Calculated properties

According to r2SCAN, Ba2Pt4SnAs3 (P-4m2) has a volume of 21.8 Å³ per atom.
According to r2SCAN, PtNiFe (Cm, #8) has a volume of 12.8 Å³ per atom.
According to r2SCAN, Cu$_2$Pd$_4$Ni$_5$ (P$\bar{1}$, #2) has a volume of 12.4 Å³ per atom.
According to r2SCAN, Mg3GaSn2 (C2/c) has a volume of 22.0 Å³ per atom.
At the r2SCAN level, Pt4ZnSi3 (Pm) shows a volume of 15.1 Å³ per atom.
At the r2SCAN level, Al$_2$Cr$_3$TiC$_2$ (P3m1, #156) shows a volume of 11.9 Å³ per atom.
According to r2SCAN+rVV10, Ir3Te8 (R-3) has a volume of 24.5 Å³ per atom.
According to r2SCAN, PdRhBa$_3$ (P2$_1$/m, #11) has a volume of 34.3 Å³ per atom.
At the r2SCAN level, Ga$_4$Mg$_4$La$_5$ (I4/m, #87) shows a volume of 26.7 Å³ per atom.
According to r2SCAN, Pt$_5$NiTi$_6$ (C2/m, #12) has a volume of 15.1 Å³ per atom.
According to r2SCAN+U, WMnMgO$_6$ (P4$_2$nm, #102) has a volume of 10.3 Å³ per atom.
According to r2SCAN, TiNb2O7 (P1) has a volume of 13.3 Å³ per atom.
At the r2SCAN level, TiO$_5$Se (C2/c, #15) shows a volume of 13.2 Å³ per atom.
According to r2SCAN, GaInIr$_2$Co$_2$Hf$_2$ (P$\bar{4}$m2, #115) has a volume of 15.6 Å³ per atom.
As measured, Pb3La5I (P63/mcm) has a volume of 31.68 Å³/atom (293 K, diffraction). At the r2SCAN level, Pb$_3$La$_5$I (P6$_3$/mcm, #193) shows a volume of 33.7 Å³ per atom.
According to r2SCAN, SnPd$_7$As$_2$Te$_2$ (I4/mmm, #139) has a volume of 19.3 Å³ per atom.